Simulation summary

- cubic BaCl2 (Fm-3m), uniaxial ε_[001] = +1.5%, ε_⊥ = 0: GW (G0W0 from PBE) computed minimum vertical band gap 7.752 eV
- CdS (P6_3mc): HSE computed minimum vertical band gap 2.129 eV; vs experiment: CdS (sphalerite, F-43m): band gap = 2.4 eV
- defect chalcopyrite HgGa2Se4 (I-4), +2% biaxial strain in the (001) plane, other dimensions held: GGA-PBEsol computed minimum vertical band gap 0.910 eV; vs experiment: unstrained HgGa2Se4 (thiogallate, I-4): smallest direct gap = 1.95 eV (300 K, optical)
- InGa2Al3P6 (Cm): PBEsol+D3(BJ) computed minimum vertical band gap 1.603 eV
- Zn2SiGeP4 (Pc): B3LYP computed minimum vertical band gap 2.683 eV
- LaYO3 (P3m1): GW (G0W0 from PBE) computed minimum vertical band gap 6.280 eV
- W2SSe3 (P-6m2), -1% uniaxial strain along [11-20]: PBE+D3(BJ) computed minimum vertical band gap 1.102 eV
- zinc-blende GaSb (F-43m), +2% uniaxial strain along [110]: GGA-PBE (remark: doubtful: the gap is so narrow that the bands may be crossed or inverted) computed minimum vertical band gap 0.031 eV; vs experiment: unstrained GaSb (ZnS type, F-43m): band gap = 0.7 eV (298 K)
- YLuO3 (P3m1): HSE computed minimum vertical band gap 6.098 eV
- Zr2TiGeO8 (Cm), at 10 GPa: B3LYP computed minimum vertical band gap 5.531 eV
- GeSi4C5 (R3m): GFN1-xTB (tight binding) computed minimum vertical band gap 3.053 eV
- GaIn2BN4 (Cm): DFT-LDA computed minimum vertical band gap 0.390 eV
- MgGa2GeN4 (I-4): HSE06@PBE computed minimum vertical band gap 3.260 eV
- CdZnSSe (P3m1): LAK computed minimum vertical band gap 1.576 eV; vs experiment: Cd0.5Zn0.5S0.5Se0.5 (wurtzite, P63mc): band gap = 2.45 eV (film, 300 K, optical transmission)
- wurtzite AlSb, (0001) in-plane biaxial strain of +1.5%: GW (G0W0 from PBE) computed minimum vertical band gap 1.443 eV; vs experiment: unstrained AlSb (F-43m): smallest direct gap = 2.3 eV
- TiSiO4 (F-43m): rSCAN computed minimum vertical band gap 4.602 eV
- α-HgI2 (P42/nmc), -1.2% biaxial strain in the (001) plane: vdW-DF-cx (remark: doubtful: it relaxed to a cell whose proportions differ from the given one's by over 8%) computed minimum vertical band gap 1.204 eV; vs experiment: unstrained HgI2 (tetragonal (red), P42/nmc): band gap = 2.1 eV (single crystal)
- Zn3S2Se (P3m1): rSCAN computed minimum vertical band gap 2.108 eV
- MgZnO2 (P3m1), uniaxial [0001] strain of -0.8%: GW (G0W0 from PBE) computed minimum vertical band gap 3.432 eV; vs experiment: MgZnO2 (alloy, P63mc): band gap = 4.5 eV (film)
- Nb2O5 (I4/mmm): GGA-PBE computed minimum vertical band gap 1.080 eV; vs experiment: Nb2O5 (orthorhombic, Pbam): band gap = 3.5 eV
- BaSrHf2O6 (Fm-3m), (001) in-plane biaxial strain of +3%: GGA-PBEsol computed minimum vertical band gap 3.456 eV
- Hf2GeSiO8 (I-4m2), at the lattice parameters of Hf2SnSiO8: B3LYP computed minimum vertical band gap 6.438 eV
- SnSi5C6 (P3m1): GGA-PBEsol computed minimum vertical band gap 2.458 eV
- W4S5Se3 (Pm), (001) in-plane biaxial strain of -1%: GW (G0W0 from PBE) computed minimum vertical band gap 1.478 eV
- oldhamite (CaS), at 0.5 gigapascals: HSE06+D3(BJ) computed minimum vertical band gap 4.346 eV; vs experiment: CaS (NaCl structure, Fm-3m) at ambient pressure: smallest direct gap = 5.34 eV (2 K, at X)
- GeSi3 (P3m1), uniaxial ε_[0001] = +1.6%, ε_⊥ = 0: GW (G0W0 from PBE) computed minimum vertical band gap 1.294 eV
- CsRbPb2Cl6 (P4/mmm): GGA-PBE computed minimum vertical band gap 1.865 eV
- Al4PAs3 (Pmm2): PBE0@PBE computed minimum vertical band gap 2.721 eV
- InGaAlP3 (P3m1): GGA-PBEsol computed minimum vertical band gap 1.140 eV
- Cs4SnS4 (P-43m): PBE0@PBE computed minimum vertical band gap 4.230 eV
- PbCdS2 (P3m1), at 4 GPa: r²SCAN computed minimum vertical band gap 1.944 eV
- BiScSeTe2, free-standing 2D crystal: GGA-PBE computed minimum vertical band gap 0.735 eV